- cubic Laves phase GdFe2: r2SCAN+D4 volume 16.6 Å³/atom
- bcc V: DFT-LDA isotropic shear modulus 27.7 GPa, isotropic Young's modulus 79.6 GPa, isotropic Poisson's ratio 0.437, elastic constant C11 315 GPa, elastic constant C12 158 GPa, elastic constant C13 158 GPa; vs lab value: shear modulus 46.7 GPa (A2), Young's modulus 136 GPa, Poisson's ratio 0.365 (bcc), C11 230.42 GPa (cubic, single crystal, 150 K), C12 118.7 GPa (single crystal, 298 K, adiabatic)
- monoclinic Li2In2SiSe6 [Cc, no. 9]: HSE06 hybrid DFT volume 26.0 Å³/atom; vs lab value: volume 25.07 Å³/atom (296 K, diffraction)
- monoclinic Hg2SO4 [P2/c, no. 13]: RPBE lattice constant a 6.391 Å, lattice constant b 5.064 Å, lattice constant c 9.550 Å, cell angle β 87.02 degrees; vs lab value: a = 6.28, b = 4.427, c = 8.367 Å (X-ray diffraction, on the paper's own axes)
- monoclinic Pb4(BO3)2(SO4) [P2_1/c, no. 14], at the r²SCAN equilibrium geometry: mBJ calculated least direct gap 4.49 eV; vs lab value: band gap 4.03 eV (monoclinic)
- orthorhombic Mn2SiO4 [Pnma, no. 62]: PBE+D3 (remark: D3 may have made this false) calculated least direct gap 1.40 eV
- CsCl-type LaMg: r2SCAN meta-GGA cohesive energy 2.95 eV per atom
- tetragonal LaCoGe3 [I4mm, no. 107]: vdW-DF3-opt2 longitudinal speed of sound 4.84 km/s, transverse speed of sound 2.75 km/s, Debye temperature 343 K
- Ba2GaSe4 [P21/c]: DFT (PBE) volume 31.6 Å³/atom
- Rh2TiSn [I4/mmm]: PBE+D3 formation energy -0.77 eV/atom
- YAB (YAl3(BO3)4): r2SCAN meta-GGA isotropic shear modulus 92.6 GPa, isotropic Young's modulus 242 GPa, isotropic Poisson's ratio 0.305, elastic constant C11 420 GPa, elastic constant C12 211 GPa, elastic constant C13 99.3 GPa; vs lab value: C11 404.7 GPa (295 K, ultrasonic pulse-echo), C12 211.4 GPa (295 K, ultrasonic pulse-echo), C13 97.5 GPa (295 K, ultrasonic pulse-echo)
- hcp Os: revPBE+D3 longitudinal speed of sound 5.98 km/s, transverse speed of sound 3.56 km/s, Debye temperature 488 K; vs lab value: longitudinal speed of sound 5750 m/s (polycrystal, 293 K), transverse speed of sound 3340 m/s (hcp), Debye temperature 500 K (compiled low-temperature limit)
- chalcopyrite CuAlS2 [I-42d, no. 122]: PET-MAD, Reuss's bound at 300 K, on a structure that the potential relaxed and DFT didn't bulk modulus 79 GPa; vs lab value: bulk modulus 99 GPa (300 K, X-ray diffraction under pressure)
- KCN [Pmmn]: HSE06 hybrid DFT formation energy -0.29 eV/atom; vs lab value: KCN (Fm-3m): formation enthalpy -113 kJ/mol, or -0.3904 eV/atom (298 K)
- 1T-HfTe2: vdW-DF3-opt2 volume 29.6 Å³/atom
- type-II clathrate Na3Si17: HSE06 hybrid DFT lattice constant a 14.701 Å; vs lab value: a = 14.717 Å (single crystal, X-ray diffraction from)
- Heusler Rh2MnSn: r2SCAN meta-GGA lattice constant a 6.258 Å; vs lab value: a = 6.252 Å (diffraction)
- monoclinic NbSe3 [P2_1/m, no. 11]: r2SCANh lattice constant a 10.316 Å, lattice constant b 3.506 Å, lattice constant c 15.833 Å, cell angle β 109.23 degrees
- tetragonal YNi2B2C [I4/mmm, no. 139]: r2SCAN+rVV10 elastic constant C33 288 GPa, elastic constant C44 68.2 GPa, elastic constant C66 142 GPa; vs lab value: C33 256.1 GPa (77 K, ultrasonic phase method), C44 64.4 GPa (300 K, ultrasound), C66 142 GPa (single crystal, 300 K, resonant ultrasound spectroscopy)
- orthorhombic NaGe3P3 [Pmc2_1, no. 26]: HSE06 hybrid DFT calculated least direct gap 2.10 eV
- wurtz-stannite Li2CdGeS4: HSE06+D3 volume 20.2 Å³/atom; vs lab value: volume 21.10 Å³/atom (296 K, diffraction)
- gamma′-Ni3Al: rev-vdW-DF2 volume 11.1 Å³/atom
- hexagonal Cs2W3O9(TeO3) [P6_3, no. 173]: optB86b-vdW isotropic shear modulus 32.7 GPa, isotropic Young's modulus 82.7 GPa, isotropic Poisson's ratio 0.266, elastic constant C11 161 GPa, elastic constant C12 61.1 GPa, elastic constant C13 31.3 GPa
- alpha-AgGaO2 [R-3m]: MS2 volume 12.0 Å³/atom; vs lab value: AgGaO2 (Pna21): volume 13.59 Å³/atom (293 K, diffraction)
- 8H hexagonal perovskite LiBa4Ta3O12, lattice parameters and atomic positions from r2SCAN+rVV10: r2SCAN meta-GGA (remark: of the electrons alone, at long wavelengths) refractive index 2.09, birefringence 0.0617
- Heusler Pd2HfAl [Fm-3m, no. 225]: BEEF-vdW lattice constant a 6.450 Å; vs lab value: a = 6.373 Å (polycrystal, powder X-ray diffraction)
- C14 YOs2 [P63/mmc]: vdW-DF3-opt2 lattice constant a 5.283 Å, lattice constant c 8.841 Å; vs lab value: a = 5.307, c = 8.786 Å (MgZn2 type (C14))
- marcasite-type CrSb2: revTPSS (remark: in its own antiferromagnetic order) net magnetic moment 0.00 μB/atom; vs lab value: CrSb2 (I4/mcm): saturation moment per atom 0.4 μB (saturation moment)
- åkermanite (Ca2MgSi2O7): r2SCAN0 lattice constant a 7.788 Å, lattice constant c 4.964 Å; vs lab value: a = 7.843, c = 5.01 Å (akermanite (melilite type))
- Li2In2SiS6 [Cc]: vdW-DF-cx formation energy -0.90 eV/atom
- PdPb2 [I4/mcm]: r2SCAN+D4 longitudinal speed of sound 2.92 km/s, transverse speed of sound 1.29 km/s, Debye temperature 151 K; vs lab value: Debye temperature 147 K (single crystal, calorimetric, normal-state low-temperature specific heat)
- KF [Fm-3m]: DFT-LDA (remark: of the electrons alone, at long wavelengths) refractive index 1.45, birefringence 0.000; vs lab value: refractive index 1.355 (cubic, single crystal, at 2000 nm, 298 K)